Benchmark for FeCuSb (P4/nmm)

Net moment: expt.: 0.5667 μB (saturation moment per atom, polycrystal, 2 K, SQUID magnetometry) | calculated: HSE06 0.888 μB/atom; rVV10 0.761 μB/atom; PBE 0.773 μB/atom; PBEsol+SOC 0.782 μB/atom; PBEsol 0.734 μB/atom; LDA+SOC 0.644 μB/atom; SCAN+rVV10 0.845 μB/atom; HISS 0.927 μB/atom; r2SCAN 0.867 μB/atom; r2SCAN+rVV10 0.861 μB/atom; optB86b-vdW 0.771 μB/atom; LDA 0.722 μB/atom; r2SCAN-L 0.815 μB/atom
Lattice constant c: expt.: 6.262 Å (polycrystal, 300 K, structure refinement) | calculated: PBEsol 6.202 Å; r2SCAN 6.369 Å
Lattice constant a: expt.: 3.912 Å (polycrystal, 300 K, structure refinement) | calculated: PBEsol 3.849 Å; r2SCAN 3.873 Å